F6MgPt (space group R-3)
functional: r²SCAN
calculated band gap: 3.03 eV

Ac3O6Tl (space group Cmc2_1)
functional: GW (G₀W₀@r2SCAN)
calculated band gap: 3.37 eV

Ca3Cl8In2 (space group C2/m)
functional: r2SCAN+rVV10
calculated band gap: 4.19 eV

CaSnSr (space group Pnma)
functional: HSE
calculated band gap: 0.61 eV

Tb2MgGa2 (space group P4/mbm)
functional: r²SCAN
remark: 4f levels left out
calculated band gap: 0.00 eV

Bi24VSb7Te48 (space group P1)
functional: HSE
calculated band gap: 0.98 eV

Al8NiO28Si7 (space group P1)
functional: HSE
calculated band gap: 1.68 eV

Mg5SeTe4 (space group P3m1)
functional: G0W0 with spin-orbit coupling
calculated band gap: 3.35 eV

AlCuSe4Si (space group I-4)
functional: HSE
calculated band gap: 3.14 eV

InLiO4Pb (space group P4_322)
functional: HSE
calculated band gap: 2.79 eV

Hf2ZrN4 (space group Pnma)
functional: HSE
calculated band gap: 0.60 eV

IS4V (space group P-1)
functional: HSE
calculated band gap: 0.00 eV

alumotantite (aluminum tantalate)
functional: DD-RSH-CAM with spin-orbit coupling
calculated band gap: 6.14 eV

gadolinium oxycarbonate (space group Cmcm)
functional: r²SCAN
calculated band gap: 4.44 eV

CuIn3P2Te2 (space group P-4m2)
functional: r2SCAN+rVV10
calculated band gap: 0.31 eV

CaHg8Mg7O16 (space group C2/m)
functional: B3LYP
calculated band gap: 3.79 eV

Ca2Ge7O16 (space group P-4b2), start: r²SCAN
functional: GW (G₀W₀@r2SCAN)
calculated band gap: 5.99 eV
measured: optical gap = 5.5 eV (powder, diffuse reflectance)

O8SnZr3 (space group P-43m)
functional: r²SCAN
calculated band gap: 4.62 eV

Co7Mn (space group Im-3m)
functional: r²SCAN
calculated band gap: 0.00 eV

PZT 75/25 (space group I4mm)
functional: r²SCAN
calculated band gap: 2.71 eV

AgCa8O32Sr23 (space group P4/mmm)
functional: r2SCAN0
calculated band gap: 1.84 eV

Cs2Pd3S4 (space group Fmmm)
functional: r2SCAN+rVV10
calculated band gap: 1.49 eV

CsO6TaW (space group Ima2)
functional: DD-r2SCANH with spin-orbit coupling
calculated band gap: 5.22 eV
measured: CsO6TaW (alloy, Fd-3m): band gap = 3.5 eV (diffuse reflectance)

BaCaTe4 (space group P4/nbm)
functional: evGW0
calculated band gap: 1.36 eV